Computed values

Crystal	Space group	System	Theory	Result	lab value
GaAl3N4	C2/m	at 4 GPa	DD-RSH-CAM	calculated smallest direct gap 5.733 eV	Al0.75Ga0.25N (alloy, wurtzite, P63mc): band gap = 5.25 eV (film, 300 K, deep-UV photoluminescence)
CsRhF6	R-3	-	SevenNet-0 (machine-learned potential)	shear modulus (Hill average) 5.35 GPa; Young's modulus (Hill average) 13.94 GPa; elastic constant C11 21.00 GPa; elastic constant C12 8.94 GPa; elastic constant C13 5.99 GPa; elastic constant C33 22.41 GPa	-